DFT results

1. monoclinic TiSi2C3 in #8, substitutional Bi on the Si site (Bi(Si)) (site 1 of 4), sublattice concentration 1/16: HSEsol calculated widest DOS gap near the Fermi level EF 2.116 eV, calculated occupied-unoccupied gap 0.000 eV, net spin magnetic moment per cell 1 μB, maximum local spin moment 0.093 μB
2. cubic ordered Mg2Si0.25Ge0.75 in #221, substitutional Bi on the Ge site (Bi(Ge)), sublattice concentration 1/6: r²SCAN calculated widest DOS gap near the Fermi level EF 0.216 eV, calculated occupied-unoccupied gap 0.000 eV
3. HfSnS2Se2 in C2/m: HSE06+D3(BJ) calculated widest DOS gap near the Fermi level EF 1.412 eV, calculated occupied-unoccupied gap 1.412 eV
4. trigonal In5Ga2AlN8 in #156, neutral vacancy on the N sublattice (V(N)) (site 7 of 8), cell size N_atoms = 48: DSH (remark: doubtful: the moment doesn't fit the electron count, so bands are partly filled on this k-mesh) calculated widest DOS gap near the Fermi level EF 1.426 eV, calculated occupied-unoccupied gap 0.000 eV, net spin magnetic moment per cell 0.778 μB, maximum local spin moment 0.034 μB
5. chalcopyrite ZnSnP2 in I-42d, Co substituting for Zn, 25% Co: GW (G0W0 from r2SCAN) calculated widest DOS gap near the Fermi level EF 1.112 eV, calculated occupied-unoccupied gap 1.112 eV; vs measured: undoped ZnSnP2 (I-42d): band gap = 1.66 eV (298 K, direct)
6. Cd5STe4 in Cm, Se substituting for Te (site 4 of 4), 1 in 12: RS-DDH calculated widest DOS gap near the Fermi level EF 1.282 eV, calculated occupied-unoccupied gap 1.282 eV
7. wurtzite cadmium monosulfide, substitutional Ir on the Cd site (Ir(Cd)), sublattice concentration 1/18: DSH calculated widest DOS gap near the Fermi level EF 2.035 eV, calculated occupied-unoccupied gap 2.035 eV, net spin magnetic moment per cell 3 μB, maximum local spin moment 1.786 μB; vs measured: undoped CdS (hexagonal (wurtzite), P63mc): band gap = 2.44 eV (powder, UV-Vis diffuse reflectance)
8. monoclinic InGa7P5As3 in #6: GGA-PBEsol calculated widest DOS gap near the Fermi level EF 0.861 eV, calculated occupied-unoccupied gap 0.861 eV
9. trigonal RbGeSbBr6 in #149, neutral vacancy on the Br sublattice (V(Br)), cell size N_atoms = 27: HSE (remark: doubtful) calculated widest DOS gap near the Fermi level EF 1.353 eV
10. Mo2SSeTe2, neutral Mo vacancy (next to 1 S, 2 Se and 3 Te) in a sheet, 36-atom cell: HSE calculated widest DOS gap near the Fermi level EF 0.583 eV, calculated occupied-unoccupied gap 0.583 eV, net spin magnetic moment per cell 2 μB, maximum local spin moment 0.436 μB
11. ε-silver vanadium oxide in #12: HSE calculated widest DOS gap near the Fermi level EF 2.194 eV, calculated occupied-unoccupied gap 2.194 eV; vs measured: Ag2V4O11 (C2/m): band gap = 2.1 eV (nanostructure, UV-vis absorption)
12. Mg2C3 in C2/m, Sn substituting for Mg, 1 in 24: RS-DDH calculated widest DOS gap near the Fermi level EF 1.907 eV, calculated occupied-unoccupied gap 1.907 eV
13. orthorhombic Mg2Cd2SeTe3 in #25: revTPSS calculated widest DOS gap near the Fermi level EF 1.472 eV, calculated occupied-unoccupied gap 1.472 eV
14. Pb4F7I in Cmcm, neutral Pb vacancy (11-fold site), 24-atom cell: DD-PBE0 (remark: doubtful: the cell's symmetry or starting geometry may have kept it from a lower structure) calculated widest DOS gap near the Fermi level EF 2.327 eV, calculated occupied-unoccupied gap 2.172 eV
15. Co3Se4O10Cl2 in C2/m, Ga substituting for Co (site 1 of 2), 1 in 6: r2SCAN+rVV10 calculated widest DOS gap near the Fermi level EF 1.050 eV, calculated occupied-unoccupied gap 0.000 eV
16. triclinic BiNbO4 (bismuth orthoniobate) in #2, substitutional Cu on the Bi site (Cu(Bi)) (7-fold site), sublattice concentration 1/4: revM11 calculated widest DOS gap near the Fermi level EF 7.474 eV, calculated occupied-unoccupied gap 7.474 eV; vs measured: BiNbO4 (P-1): optical gap = 3.36 eV (at an unstated temperature, by diffuse reflectance, on a polycrystal)
17. triclinic Pb4Sn3S2Te5 in #1, substitutional Li on the Sn site (Li(Sn)) (next to 3 S and 3 Te), sublattice concentration 1/6: HSE calculated widest DOS gap near the Fermi level EF 0.457 eV, calculated occupied-unoccupied gap 0.000 eV
18. tetragonal InGa2AlAs4 in #121, neutral Li interstitial (Li(i)), cell size N_atoms = 32: HSE calculated widest DOS gap near the Fermi level EF 1.314 eV, calculated occupied-unoccupied gap 0.000 eV
19. rhombohedral MgCdIn4O8 in #160, neutral native Mg interstitial (Mg(i)), cell size N_atoms = 28: HSE calculated widest DOS gap near the Fermi level EF 1.905 eV, calculated occupied-unoccupied gap 0.000 eV
20. triclinic W3MoS5Te3 in #1, substitutional Sb on the S site (Sb(S)) (site 4 of 5), sublattice concentration 1/10: LAK calculated widest DOS gap near the Fermi level EF 0.736 eV, calculated occupied-unoccupied gap 0.000 eV
21. trigonal K2Pb2AsSb in #156, substitutional Ge on the Sb site (Ge(Sb)), sublattice concentration 1/4: TASK calculated widest DOS gap near the Fermi level EF 0.663 eV, calculated occupied-unoccupied gap 0.000 eV
22. double perovskite tricalcium tellurate, substitutional P on the O site (P(O)) (site 2 of 3), sublattice concentration 1/24: DD-r2SCANH (remark: doubtful) calculated widest DOS gap near the Fermi level EF 3.108 eV
23. rhombohedral Sc7NiBr12 in #148, neutral vacancy on the Br sublattice (V(Br)) (site 1 of 2), cell size N_atoms = 40: HSE (remark: doubtful) calculated widest DOS gap near the Fermi level EF 0.796 eV, calculated occupied-unoccupied gap 0.796 eV
24. tetragonal Ba2ZrTiN4 in #99: HSE calculated widest DOS gap near the Fermi level EF 1.918 eV, calculated occupied-unoccupied gap 1.918 eV
25. Chevrel-phase Mo3S4, substitutional I on the S site (I(S)) (4-fold site), sublattice concentration 1/16: r2SCAN+SOC calculated widest DOS gap near the Fermi level EF 0.668 eV, calculated occupied-unoccupied gap 0.000 eV; vs measured: undoped Mo3S4 (Mo6PbS8 type, R-3): band gap = 0 eV (a metal, no gap)
26. monoclinic YSc2Ga3N6 in #12: HSE calculated widest DOS gap near the Fermi level EF 2.601 eV, calculated occupied-unoccupied gap 2.601 eV
27. Ge3Si3N8 in P-6, neutral Si interstitial, 28-atom cell: evGW0@PBEsol calculated widest DOS gap near the Fermi level EF 2.845 eV, calculated occupied-unoccupied gap 1.168 eV
28. NaCl-type magnesium selenide, substitutional Lu on the Mg site (Lu(Mg)), sublattice concentration 1/27: GGA-PBEsol calculated widest DOS gap near the Fermi level EF 1.823 eV, calculated occupied-unoccupied gap 0.000 eV; vs measured: undoped MgSe (zinc blende, F-43m): band gap = 4.05 eV (300 K)
29. rhombohedral Y3Sc4InN8 in #160, neutral vacancy on the Sc sublattice (V(Sc)) (site 3 of 4), cell size N_atoms = 48: HSE (remark: doubtful: the moment doesn't fit the electron count, so bands are partly filled on this k-mesh) calculated widest DOS gap near the Fermi level EF 1.044 eV, calculated occupied-unoccupied gap 0.000 eV, net spin magnetic moment per cell 2.5 μB, maximum local spin moment 0.480 μB
30. trigonal Ti2Sn3S6Se4 in #156, neutral Se antisite on the S site (Se(S)) (site 4 of 6), cell size N_atoms = 45: HSE06+D3(BJ) calculated widest DOS gap near the Fermi level EF 0.775 eV, calculated occupied-unoccupied gap 0.775 eV
31. monoclinic Cd8S2Se5Te in #8, neutral vacancy on the Se sublattice (V(Se)) (site 2 of 5), cell size N_atoms = 32: HISS calculated widest DOS gap near the Fermi level EF 1.788 eV, calculated occupied-unoccupied gap 1.788 eV
32. FePS in P21/c: DD-RSH-CAM calculated widest DOS gap near the Fermi level EF 0.610 eV, calculated occupied-unoccupied gap 0.610 eV; vs measured: band gap = 0.25 eV (arsenopyrite type, ceramic, thermal gap, from data above 500 K, resistivity versus temperature)